Ba₄Zn₃Fe₂Si₃O₁₆ (P1) was studied in HSE06 (remark: the magnetic order is undecided), where its largest atomic moment equals 3.70 μB, its magnetisation equals 0.00 T and its lead of parallel spins over the best other order equals -259 meV per magnetic atom.
the chalcopyrite ZnGeSb₂ (111) surface (I4̄2d) was studied in r2SCAN+D4 (remark: may be polar), where its surface energy equals 0.73 J/m2.
CuPtMo₂S₆ (P2/m) was studied in r2SCAN+rVV10, where its magnetic moment equals 0.00 μB/atom.
CaAl₅P₃ (P2₁/c) was studied in r²SCAN, where its magnetic moment equals 0.00 μB/atom.
MnFeB (P6₃mc) was studied in PBEsol, where its formation energy equals -0.12 eV/atom.
Ni₆Ir (P1̄) was studied in r²SCAN, where its volume equals 11.2 Å³/atom.
Cr₂CN (C2/m) was studied in r²SCAN, where its volume equals 8.9 Å³/atom.
Cs₄Mg₂CoMn(CN)₁₂ (P4/mmm) was studied in r²SCAN, where its density equals 2.97 g/cm³ and its cohesive energy equals 5.46 eV/atom.
Na₆Cd₂O₂(O₂)₃ (R3m) was studied in GW (G0W0 from HSE06), where its theoretical band gap equals 2.85 eV.
Within r²SCAN, TiNiSn (P6₃mc) is found to have a bulk modulus of 132 GPa. In the lab, TiNiSn (F-43m) shows a bulk modulus of 124.9 GPa.
Ta₃B (Cmcm) was studied in r²SCAN, where its volume equals 14.7 Å³/atom.
Mg2WSe5 (P2) was studied in r2SCAN+rVV10, where its volume equals 25.6 Å³/atom.
LaWO₅ (P1̄) was studied in r2SCAN+rVV10, where its density equals 7.57 g/cm³, its energy above competing phases equals 65 meV/atom and its cohesive energy equals 6.64 eV/atom.
Within r2SCAN+rVV10, PdGa2Se4 (C2/m) is found to have a volume of 24.2 Å³/atom.
Within r²SCAN, Ag3InHfO5 (Cm) is found to have a theoretical least direct gap of 1.29 eV.
Within r²SCAN, the (110) surface of MgBeSi (F-43m) is found to have a work function of 3.97 eV.
Na₆Mn₃Si₂O₁₀ (P1) was studied in r2SCAN+U, where its volume equals 13.8 Å³/atom.
ClF₅ (Cmc2₁) was studied in r²SCAN, where its volume equals 14.5 Å³/atom.
NaTaNb₂N₄ (Pmma) was studied in r²SCAN, where its volume equals 10.6 Å³/atom.
Within r²SCAN, Li₂PtH₆ (Fm3̄m) is found to have a density of 4.75 g/cm³, an energy above competing phases of -52 meV/atom and a cohesive energy of 2.96 eV/atom.
TiCF₇ (P2) was studied in r2SCAN+U+rVV10, where its volume equals 13.4 Å³/atom.
the Ag₂CrCO₂F₆ (011) surface (P1̄) was studied in r²SCAN, where its surface energy equals 0.13 J/m2.
Within r²SCAN, Sr2Ag2O3 (C2/m) is found to have a formation energy of -1.69 eV/atom.
Within r2SCAN+U, Ba₂NiPdO₅ (P1̄) is found to have a largest atomic moment of 0.81 μB, a magnetisation of 0.00 T and a lead of parallel spins over the best other order of -2 meV per magnetic atom.
Ag₂ZnCoS₃ (P6₃/mmc) was studied in r2SCAN+rVV10, where its largest atomic moment equals 2.05 μB, its magnetisation equals 0.00 T, its size of the spin polarisation at Fermi level equals 0.00 % and its lead of parallel spins over the best other order equals -9 meV per magnetic atom.
CrSiTeO₇ (P1) was studied in r2SCAN+rVV10, where its density equals 4.47 g/cm³, its energy above competing phases equals 46 meV/atom, its cohesive energy equals 5.06 eV/atom and its states at Fermi level equals 0.05 per eV per atom.
Within r2SCAN+U, NiFe₂SiO₆ (Pnma) is found to have a theoretical band gap of 2.29 eV.
BaRh₂Si₂ (I4/mmm) was studied in r²SCAN, where its density equals 6.43 g/cm³, its energy above competing phases equals 20 meV/atom, its cohesive energy equals 5.39 eV/atom and its states at Fermi level equals 0.23 per eV per atom.
SiCO₄ (I4̄m2) was studied in r2SCAN+rVV10, where its density equals 2.42 g/cm³, its energy above competing phases equals 208 meV/atom and its cohesive energy equals 6.00 eV/atom.
Within r²SCAN, ZnIn₂GeN₄ (Pmn2₁) is found to have a density of 6.58 g/cm³, an energy above competing phases of 22 meV/atom and a cohesive energy of 3.86 eV/atom.
The (011) surface of CaTiN2 (Pmmn) was studied in r²SCAN, where its surface energy equals 1.35 J/m2.
Within r²SCAN, Co₂MnSi (P4/mmm) is found to have a bulk modulus of 232 GPa.